r2SCAN+rVV10 gives AgIn3As2Se2 [P-4m2] a volume of 27.9 Å³/atom.
r2SCAN predicts that PdH2 [Fm-3m] has a volume of 7.3 Å³/atom.
r2SCAN+rVV10 gives Ba4(O2)Br6 [P42/nmc] a volume of 33.5 Å³/atom.
r2SCAN+rVV10 gives CdZnGeSe4 [I-4] a volume of 25.1 Å³/atom.
r2SCAN+rVV10 predicts that Na2PdCl4 [Cmmm] has a volume of 23.1 Å³/atom. In experiments on Na2PdCl4 (P4/ncc), the volume is 24.56 Å³/atom (diffraction).
r2SCAN predicts that ThPa3Co4Sn4 [P-62m] has a volume of 20.0 Å³/atom.
r2SCAN gives NaBeSb [P63/mmc] a volume of 23.1 Å³/atom. In experiments on it, the volume is 23.10 Å³/atom (diffraction).
r2SCAN gives CsBC5 [Amm2] a volume of 14.4 Å³/atom.
r2SCAN gives ThAl2 [P6/mmm] a volume of 23.4 Å³/atom. In experiments on ThAl2 (P6/mmm), the volume is 23.13 Å³/atom (diffraction).
r2SCAN gives alpha-Ca3Al2N4 a volume of 13.6 Å³/atom. Experimentally, it has a volume of 13.71 Å³/atom (293 K, diffraction).
vdW-DF-cx predicts that TlAuO2 [Cmcm] has a volume of 21.6 Å³/atom.
r2SCAN+rVV10 gives HgTaS2 [P63/mmc] a volume of 21.4 Å³/atom.
r2SCAN+rVV10 gives Zr2CoIrBi2 [I-42d] a volume of 20.9 Å³/atom.
r2SCAN+rVV10 gives bazirite (BaZrSi3O9) a volume of 14.2 Å³/atom.
r2SCAN gives Y2O2Se [P-3m1] a volume of 17.3 Å³/atom.
r2SCAN+rVV10 gives ZrP2O6F2 [P-3m1] a volume of 13.4 Å³/atom.